titanium disulphide (TiS₂) [P3̄m1, no. 164], (0001) in-plane biaxial strain of +2% by PBE+D3(BJ) -> average volume per atom 18.5 Å³ per atom; vs observed: unstrained TiS2 (P-3m1): volume = 19.14 Å³/atom (diffraction)